DFT results

MgSSeZn in P3m1, No. 156, +0.8% [0001] uniaxial strain by vdW-DF-C09 => ΔE vs. the undeformed cell 0.377 meV per atom, applied uniaxial stress (σ > 0 for tension) 0.686 GPa
β-manganese pyrovanadate by MACE-MPA-0 (machine-learned potential) => mean atomic volume 14 Å³ per atom [expt.: volume 12.85 Å³/atom (diffraction)]